DFT results

DFT (LDA) predicts that Nb2 O6 Ti1 (space group P-3m1, No. 164) has a net moment of 0.20 μB/atom.
DFT-r2SCAN predicts that WC-type TaC has a density of states at the Fermi level of 0.799 states/eV per atom and a mean Fermi velocity of 3.828 10⁵ m/s.
DFT-r2SCAN predicts that Cu3 Ge1 (space group Pm-3m, No. 221) has a volume of 12.4 Å³/atom.
DFT-HSE06 predicts that Ga1 Ge1 In7 Se7 (space group P3m1, No. 156) has a calculated band gap of 0.00 eV.
optB88-vdW predicts that hexagonal close-packed Ag has a lowest optical phonon at the zone centre (negative if imaginary) of 76.12 cm⁻¹.
DFT-PBE predicts that rutile FeF2 (space group P42/mnm) (+1% uniaxial strain along [100]) has a largest spin moment on one atom of 3.603 μB, an energy relative to the unstrained cell of 0.120 meV/atom and a uniaxial stress, positive in tension of 0.453 GPa. As measured, unstrained FeF2 (rutile, P42/mnm) has an ordered moment of 3.93 μB (single crystal, for Fe, high-energy nonresonant magnetic x-ray diffraction).
DFT-PBE predicts that rhombohedral AgBiSe2 (space group R-3m, No. 166) (biaxially strained by -0.8% in the (10-10) plane) has an energy relative to the unstrained cell of 0.892 meV/atom and a mean in-plane stress, positive in tension of -0.649 GPa.
DFT-PBE predicts that Al1 N6 Sc4 Y1 (space group C2, No. 5) has a mean distance from the Y site to its 6 nearest neighbours of 2.331 Å.
DFT-PBE predicts that Fe4 Ga1 S8 (space group F-43m, No. 216) (remark: not the ground state) has a density of states within about 0.4 eV of the Fermi level of 0.593 states/eV per atom, a spin polarisation near the Fermi level of -4.04 % and a largest spin moment on one atom of 1.669 μB.
DFT-PBE gives Hf2 S10 V2 Zr1 (space group R3m, No. 160) (remark: doubtful: it includes the strain energy of another functional's geometry) an energy of formation of -1.03 eV/atom.
PBE+D3(BJ) gives W3NbS8 (space group P-6m2) a volume of 17.7 Å³/atom.
DFT-PBEsol predicts that Ge1 O8 Si2 Sn1 (space group Immm, No. 71) has a static permittivity of 14.2.
DFT-PBE gives Cu1 Ta1 (space group Pm-3m, No. 221) (remark: doubtful) a density of states within about 0.2 eV of the Fermi level of 0.458 states/eV per atom.
DFT-PBE gives HgSnSeTe (space group P4/mmm) an energy of formation of -0.22 eV/atom.
DFT-PBEsol predicts that Al2 Ga1 In1 N4 (space group P-42m, No. 111) (uniaxial [001] strain of -1.6%) has a calculated band gap of 1.94 eV.
DFT-PBEsol gives Mn2CoO3 (space group Immm) (-2.4% biaxial strain in the (001) plane) a volume of 9.5 Å³/atom.
DFT (LDA) gives Hf1 Pt1 S2 Se2 (space group P2/m, No. 10) a calculated band gap of 0.42 eV.
DFT-PBEsol predicts that C1 Fe6 Sn2 Ti3 (space group P-3m1, No. 164) has a volume of 12.2 Å³/atom.
DFT-PBEsol predicts that a nanosheet of Hf2 S1 Se2 Te1 (+0.8% equibiaxial in-plane strain) (remark: doubtful) has a density of states within about 0.2 eV of the Fermi level of 0.093 states/eV per atom.
MACE-MPA-0+D3(BJ) (machine-learned potential) predicts that Al2 Ba1 O6 Sn1 (space group R32, No. 155) (remark: without LO-TO splitting) has a top optical phonon of 740 cm-1.
SCAN gives Bi3 La5 (space group P63/mcm, No. 193) (remark: doubtful) a density of states within about 0.4 eV of the Fermi level of 0.963 states/eV per atom.
PET-OMat-S (machine-learned potential) gives Mo1 Ti1 (space group C2/m, No. 12) (+2.25% strain along the [001] axis, no transverse cell relaxation) an energy relative to the unstrained cell of 4.831 meV/atom and a uniaxial stress, positive in tension of 4.182 GPa.
DFT-PBE gives Au4 B1 Cl1 N2 (space group P4/mmm, No. 123) a density of states within about 0.2 eV of the Fermi level of 0.186 states/eV per atom.
MACE-MPA-0 (machine-learned potential) predicts that PtSc2SnO6 (space group P-6m2) has a volume of 13.2 Å³/atom.
DFT-PBE predicts that Bi1 La2 O6 Ru1 (space group Fm-3m, No. 225) has a density of states within about 0.2 eV of the Fermi level of 0.373 states/eV per atom, a spin polarisation near the Fermi level of -86.82 % and a largest spin moment on one atom of 0.778 μB.
DFT-PBEsol predicts that Ga1 In2 K1 (space group F-43m, No. 216) has a lowest optical phonon at the zone centre (negative if imaginary) of 61.40 cm⁻¹.
PET-OMat-S (machine-learned potential) gives In2Ga3TlSb6 (space group Pmm2) a lowest optical phonon at the zone centre (negative if imaginary) of 24.93 cm⁻¹.
DFT-r2SCAN predicts that Nb1 O6 Sr2 Ti1 (space group P4/mmm, No. 123) ((001)-plane biaxial strain: +4.5%, cell clamped out of plane) has a density of states within about 0.2 eV of the Fermi level of 0.243 states/eV per atom, an energy relative to the unstrained cell of 64.48 meV/atom and a mean in-plane stress, positive in tension of 16.09 GPa.
PBE+D4 gives wurtzite BN (biaxially strained by -2.4% in the (0001) plane) a calculated smallest direct gap of 8.000 eV. Experiment gives BN (hexagonal (layered), P63/mmc) a smallest direct gap of 6.42 eV (film, 300 K, photocurrent excitation spectroscopy).
DFT-PBE gives B2 CoAl (space group Pm-3m, No. 221) (biaxially strained by +2% in the (001) plane) a density of states within about 0.2 eV of the Fermi level of 0.484 states/eV per atom, a mean Fermi velocity of 2.694 10⁵ m/s, an energy relative to the unstrained cell of 9.064 meV/atom and a mean in-plane stress, positive in tension of 6.130 GPa.
MS2 gives H6 La1 O6 Y1 (space group P-6, No. 174) (biaxially strained by -1.2% in the (0001) plane) a hole mass (harmonic mean over directions) of 1.044 m_e, an energy relative to the unstrained cell of 1.325 meV/atom and a mean in-plane stress, positive in tension of -1.391 GPa.
SCAN predicts that Mn1 Te1 (space group P63/mmc, No. 194) (1 GPa) (remark: doubtful) has a density of states within about 0.2 eV of the Fermi level of 0.062 states/eV per atom.